{"formula": "Cd2Hg2S2TeSe", "sg": "R3m", "case": "1 + 1 superlattice", "xc": "DFT-PBEsol", "formation energy [eV per atom]": -0.32}
{"formula": "Zn3Pt", "sg": "I4/mmm", "xc": "AM05", "remark": "doubtful: it includes the strain energy of another functional's geometry", "formation energy [eV per atom]": -0.40}
{"formula": "Co4NbMn", "sg": "F-43m", "case": "1 + 1 superlattice", "xc": "MACE-MPA-0 (machine-learned potential)", "formation energy [eV per atom]": -0.10}
{"formula": "NiAs-type CuSn", "xc": "DFT (LDA)", "theoretical band gap [eV]": 0.00}
{"formula": "Co2Mn2TiZr", "sg": "Imm2", "case": "1 + 1 superlattice", "xc": "PET-OMat-S (machine-learned potential)", "shear modulus (Hill average) [GPa]": 53.55, "Young's modulus (Hill average) [GPa]": 142.4, "highest zone-centre vibration of the computed cell [cm⁻¹]": 334.2, "Poisson's ratio (Hill average)": 0.329, "longitudinal speed of sound in a polycrystal [km/s]": 5.271, "transverse speed of sound in a polycrystal [km/s]": 2.660}
{"formula": "VGa2PO8", "sg": "P-4", "case": "1 + 1 superlattice", "xc": "LDA+U", "mean electron effective mass [electron masses]": 2.73}
{"formula": "Zr2C", "sg": "P-3m1", "xc": "DFT-HSE06", "theoretical band gap [eV]": 0.00}
{"formula": "2H-TaS2", "xc": "r2SCAN+D3(BJ)", "formation energy [eV per atom]": -1.28, "experiment": "formation enthalpy = -354 kJ/mol (powder, Kubaschewski's thermochemical tables)"}
{"formula": "Sn3In3Ni4", "sg": "P2/m", "case": "1 + 1 superlattice", "xc": "HISS", "theoretical band gap [eV]": 0.00}
{"formula": "Ti2Hf2Te3Se3", "sg": "Pm", "case": "1 + 1 superlattice", "xc": "SevenNet-l3i5 (machine-learned potential)", "formation energy [eV per atom]": -0.99}
{"formula": "A15 V3Pd", "sg": "Pm-3n", "xc": "revTPSS", "density of states within about 0.4 eV of the Fermi level [states/eV per atom]": 1.349}
{"formula": "GaNi2SiGe2", "sg": "P1", "xc": "DFT-HSE06", "theoretical band gap [eV]": 0.00}
{"formula": "GaHf2C", "sg": "R3m", "xc": "PET-OMat-S (machine-learned potential)", "formation energy [eV per atom]": -0.76}
{"formula": "Zn2Rh2Ir2TiTa", "sg": "P-4m2", "case": "2 + 2 superlattice", "xc": "OFR2", "theoretical band gap [eV]": 0.00}
{"formula": "VSiO2", "sg": "R-3m", "xc": "DFT-PBEsol", "density of states within about 0.4 eV of the Fermi level [states/eV per atom]": 0.532}
{"formula": "FeVNb", "sg": "P4/mmm", "case": "1 + 1 superlattice", "xc": "DFT-PBEsol", "shear modulus (Hill average) [GPa]": 59.63, "Young's modulus (Hill average) [GPa]": 162.9, "Poisson's ratio (Hill average)": 0.366, "longitudinal speed of sound in a polycrystal [km/s]": 5.900, "transverse speed of sound in a polycrystal [km/s]": 2.711, "elastic Debye temperature [K]": 380.8}
{"formula": "AuSrAs", "sg": "P63/mmc", "xc": "DFT-r2SCAN", "formation energy [eV per atom]": -1.07}
{"formula": "CdBaSb2", "sg": "P4/nmm", "xc": "DFT-PBEsol", "volume [Å³ per atom]": 30.7}
{"formula": "montroydite (HgO)", "sg": "Pnma", "xc": "mBEEF", "median energy of the optical transitions [eV]": 5.638}
{"formula": "NiFeTa3", "sg": "Cmme", "case": "2 + 2 superlattice", "xc": "PBEsol+DMFT", "largest lasting moment of a d shell in the paramagnet [μB]": 1.103, "largest instantaneous moment of a d shell [μB]": 2.011, "mass enhancement of the quasiparticles": 2.115}
{"formula": "SnCdCuAgSe4", "sg": "I-4", "xc": "PBEsol+D3(BJ)", "theoretical band gap [eV]": 0.00}
{"formula": "Fe4Al3Si", "sg": "P4/mmm", "xc": "DFT (LDA)", "net magnetic moment [μB per atom]": 0.15}
{"formula": "RhBiS", "sg": "P213", "xc": "DFT-PBEsol", "hole mass (harmonic mean over directions) [m_e]": 0.370}
{"formula": "CrSCl", "case": "sheet", "xc": "rVV10", "remark": "doubtful", "electron affinity [eV]": 4.99}
{"formula": "ZrS", "sg": "P63/mmc", "xc": "PET-MAD-S 1.6 (machine-learned potential)", "formation energy [eV per atom]": -1.78}
{"formula": "Ga2Au2Ba", "sg": "P4/nmm", "xc": "OFR2", "density of states within about 0.4 eV of the Fermi level [states/eV per atom]": 0.541}
{"formula": "InCuSeS", "sg": "Pm", "case": "2 + 2 superlattice", "xc": "BEEF-vdW", "shear modulus (Hill average) [GPa]": 21.84, "Young's modulus (Hill average) [GPa]": 57.75, "Poisson's ratio (Hill average)": 0.322, "longitudinal speed of sound in a polycrystal [km/s]": 4.087, "transverse speed of sound in a polycrystal [km/s]": 2.095, "elastic Debye temperature [K]": 241.8}
{"formula": "TiZrSc4O2", "sg": "P-3m1", "case": "2 + 2 superlattice", "xc": "DFT-r2SCAN", "volume [Å³ per atom]": 16.8}
{"formula": "epsilon carbide (Fe3C)", "xc": "DFT-PBEsol", "formation energy [eV per atom]": 0.00, "experiment": "Fe3C (α, Pnma): formation enthalpy = 5.8 kcal/mol, or 0.0629 eV/atom (298 K)"}
{"formula": "Cu2AlGaTe4", "sg": "Pc", "case": "2 + 2 superlattice", "xc": "PET-MAD-S 1.6 (machine-learned potential)", "volume [Å³ per atom]": 27.4}
{"formula": "NiCoZrHf", "sg": "Amm2", "xc": "HISS", "density of states within about 0.4 eV of the Fermi level [states/eV per atom]": 0.544}
{"formula": "AgCuC4N6", "sg": "C2/m", "case": "1 + 1 superlattice", "xc": "rev-vdW-DF2", "remark": "doubtful: it relaxed to a cell whose proportions differ from the given one's by over 8%", "hole mass (harmonic mean over directions) [m_e]": 1.452}